Calculated properties

Cu1 Ni2 Sn1 (Amm2, No. 38) (P = 1.5 GPa) was studied in DFT-PBE, where its volume per atom equals 13.3 A^3/atom. In the lab, Cu1 Ni2 Sn1 (Fm-3m) at ambient pressure shows a volume of 13.05 Å³/atom (diffraction).